A nanosheet of VNbS4 (+2% uniaxial strain along the shortest lattice vector) was studied in DFT-PBE, where its a equals 3.348 angstrom, its lattice parameter b equals 5.626 angstrom, its mean nearest-neighbour distance equals 2.413 angstrom, its geometric thickness (center to center of the outermost atoms) equals 3.087 angstrom, its distance from sulfur to the closest atom in its first coordination shell equals 2.397 angstrom and its longest S–X distance (X = first-shell neighbor) equals 2.475 angstrom.
In the lab, CoFe (Pm-3m) shows a = 2.856 Å (wairauite) and a density of 8.2 g/cm³ (wairauite). Within DFT-PBEsol, alpha′-CoFe is found to have an a of 2.799 angstrom, a ρ of 8.692 g/cm^3, a mean nearest-neighbour distance of 2.424 angstrom and a minimum pair distance r_min around Co sites of 2.424 angstrom.
Within DFT-PBEsol, Mg2GeSiN4 in P21 is found to have an a of 5.390 angstrom, a lattice parameter b of 5.073 angstrom, a c of 6.550 angstrom, a ρ of 3.808 g/cm^3, a mean nearest-neighbour distance of 1.853 angstrom and a conventional-cell β of 90.14 °.
GeSi5N8 in Pm, #6 (+2% (001) biaxial strain) was studied in DFT-PBEsol, where its a equals 7.832 angstrom, its lattice parameter b equals 2.997 angstrom, its c equals 7.653 angstrom, its ρ equals 3.493 g/cm^3, its mean nearest-neighbour distance equals 1.750 angstrom and its distance from germanium to the closest atom in its first coordination shell equals 1.811 angstrom.
Y4AsO4Cl in P2/m, #10 was studied in DFT-PBE, where its a equals 6.632 angstrom, its lattice parameter b equals 3.853 angstrom, its c equals 6.820 angstrom, its ρ equals 5.050 g/cm^3, its mean nearest-neighbour distance equals 2.386 angstrom and its conventional-cell β equals 90.87 °.
When unstrained PbSnF4 (tetragonal, P4/nmm) is measured, the density is 6.57 g/cm³ (X-ray density). PbSnF4 in C222_1, #20 (-1% (010) biaxial strain) was studied in DFT-r2SCAN, where its a equals 7.039 angstrom, its lattice parameter b equals 7.245 angstrom, its c equals 8.102 angstrom, its ρ equals 6.461 g/cm^3, its mean nearest-neighbour distance equals 2.198 angstrom and its distance from tin to the closest atom in its first coordination shell equals 2.113 angstrom.
As measured, unstrained Sb2S3 (black, Pnma) has a density of 4.64 g/cm³ (298 K). Within PBE+D3(BJ), Sb2S3 in C2/m, #12 (+1.5% (001) biaxial strain) is found to have an a of 14.25 angstrom, a lattice parameter b of 3.856 angstrom, a c of 8.853 angstrom, a ρ of 4.662 g/cm^3, a mean nearest-neighbour distance of 2.516 angstrom and a distance from antimony to the closest atom in its first coordination shell of 2.488 angstrom.
Within DFT-PBEsol, Sn3C2Ge in P3m1, #156 (at 2 GPa) is found to have an a of 3.686 angstrom, a c of 9.680 angstrom, a ρ of 6.600 g/cm^3, a mean nearest-neighbour distance of 2.248 angstrom and an average first-shell bond length around the Sn site of 2.216 angstrom.
When SiC (4H, P63mc) at ambient pressure is measured, a = 3.08 Å (may contain about 1 at% Al, X-ray diffraction) and the density is 3.22 g/cm³ (298 K, from lattice parameters). 4H-SiC (at 2.5 GPa) was studied in DFT-PBEsol, where its a equals 3.065 angstrom, its c equals 10.03 angstrom, its ρ equals 3.263 g/cm^3, its mean nearest-neighbour distance equals 1.877 angstrom, its distance from silicon to the closest atom in its first coordination shell equals 1.875 angstrom and its longest Si–X distance (X = first-shell neighbor) equals 1.886 angstrom.
Within DFT-PBEsol, V2WCN2 in Amm2 (+3% biaxial strain in the (001) plane) is found to have an a of 2.796 angstrom, a lattice parameter b of 2.882 angstrom, a c of 14.17 angstrom, a ρ of 9.476 g/cm^3, a mean nearest-neighbour distance of 2.105 angstrom and a distance from vanadium to the closest atom in its first coordination shell of 2.082 angstrom.
When unstrained BN (hexagonal, graphite-like, P63/mmc) is measured, a = 2.504, c = 6.674 Å. When unstrained BN (layered, graphite-like, P63/mmc) is measured, the density is 2.25 g/cm³. Within rev-vdW-DF2, h-BN (-1.5% (0001) biaxial strain) is found to have an a of 2.472 angstrom, a c of 6.531 angstrom, a ρ of 2.384 g/cm^3, a mean nearest-neighbour distance of 1.427 angstrom, a distance from boron to the closest atom in its first coordination shell of 1.427 angstrom and a longest B–X distance (X = first-shell neighbor) of 1.427 angstrom.
K5F3Cl2 in R-3m, #166 (at 3 GPa) was studied in DFT-r2SCAN, where its a equals 3.909 angstrom, its c equals 47.88 angstrom, its ρ equals 2.542 g/cm^3, its mean nearest-neighbour distance equals 2.706 angstrom and its mean bond length between the K site and its 6 nearest neighbours equals 2.774 angstrom.
Sn2ZnO3 in Cmme, #67 was studied in rev-vdW-DF2, where its a equals 5.490 angstrom, its lattice parameter b equals 16.49 angstrom, its c equals 4.788 angstrom, its ρ equals 5.374 g/cm^3 and its mean nearest-neighbour distance equals 2.129 angstrom.
Within DFT (LDA), CdZnSSe in P3m1, #156 (ε_[0001] = -1.2%, uniaxial) is found to have an a of 4.016 angstrom, a c of 19.55 angstrom, a ρ of 5.269 g/cm^3, a mean nearest-neighbour distance of 2.397 angstrom, a distance from zinc to the closest atom in its first coordination shell of 2.287 angstrom and a longest Zn–X distance (X = first-shell neighbor) of 2.439 angstrom.
Measurements on unstrained SrTiO3 (I4/mcm) find a = 5.511, c = 7.796 Å (diffraction). Measurements on unstrained SrTiO3 (Pm-3m) find a density of 5.13 g/cm³ (specific gravity). tetragonal SrTiO3 in I4/mcm, #140 (-3.6% (001) biaxial strain) was studied in DFT-PBE, where its a equals 5.363 angstrom, its c equals 8.134 angstrom, its ρ equals 5.208 g/cm^3, its mean nearest-neighbour distance equals 2.075 angstrom, its distance from strontium to the closest atom in its first coordination shell equals 2.578 angstrom and its longest Sr–X distance (X = first-shell neighbor) equals 3.002 angstrom.
Ho2SmMn2Si7 in Amm2 was studied in DFT-PBE, where its a equals 4.137 angstrom, its lattice parameter b equals 4.069 angstrom and its c equals 24.65 angstrom.
Within DFT-r2SCAN, Ta6NbC7 in Immm, #71 (-0.5% (001) biaxial strain) is found to have an a of 3.138 angstrom, a lattice parameter b of 4.447 angstrom, a c of 22.16 angstrom, a ρ of 13.56 g/cm^3, a mean nearest-neighbour distance of 2.221 angstrom and a distance from carbon to the closest atom in its first coordination shell of 2.215 angstrom.
HfWSiPd in Pmmm, #47 (at 10 GPa) was studied in DFT-PBE, where its a equals 3.422 angstrom, its lattice parameter b equals 4.175 angstrom, its c equals 4.303 angstrom, its ρ equals 13.42 g/cm^3, its mean nearest-neighbour distance equals 2.699 angstrom and its distance from tungsten to the closest atom in its first coordination shell equals 2.699 angstrom.
Within DFT-PBE, TaAl2 in Fm-3m, #225 is found to have an a of 6.265 angstrom, a ρ of 6.346 g/cm^3 and a mean nearest-neighbour distance of 2.713 angstrom.
When Cs2GeCl6 (Fm-3m) is measured, a = 10.21 Å (I1_1) and the density is 3.45 g/cm³ ((NH4)2PtCl6 type, single crystal). Cs2GeCl6 in Fm-3m, #225 was studied in DFT-PBEsol, where its a equals 10.21 angstrom, its ρ equals 3.444 g/cm^3, its mean nearest-neighbour distance equals 2.601 angstrom, its distance from cesium to the closest atom in its first coordination shell equals 3.616 angstrom and its longest Cs–X distance (X = first-shell neighbor) equals 3.616 angstrom.
Within DFT-PBEsol, YScAl2N4 in P2/m, #10 is found to have an a of 5.322 angstrom, a lattice parameter b of 3.117 angstrom, a c of 5.398 angstrom, a ρ of 4.802 g/cm^3, a mean nearest-neighbour distance of 2.141 angstrom and a conventional-cell β of 109.7 °.
Within rev-vdW-DF2, WMoSe2Te2 in P-6m2, #187 is found to have an a of 3.418 angstrom, a c of 13.55 angstrom, a ρ of 8.395 g/cm^3, a mean nearest-neighbour distance of 2.643 angstrom, a distance from tungsten to the closest atom in its first coordination shell of 2.719 angstrom and a longest W–X distance (X = first-shell neighbor) of 2.719 angstrom.
Within DFT-PBE, Mn2FeZnC in P4/mmm, #123 (ε_[001] = -0.8%, uniaxial) is found to have an a of 3.889 angstrom, a c of 3.725 angstrom, a ρ of 7.166 g/cm^3, a mean nearest-neighbour distance of 2.061 angstrom, a distance from carbon to the closest atom in its first coordination shell of 1.862 angstrom and a longest C–X distance (X = first-shell neighbor) of 1.945 angstrom.
HfZr2S5Se in P3m1, #156 was studied in PBE+D3(BJ), where its a equals 3.638 angstrom, its c equals 17.34 angstrom, its ρ equals 5.014 g/cm^3 and its mean nearest-neighbour distance equals 2.563 angstrom.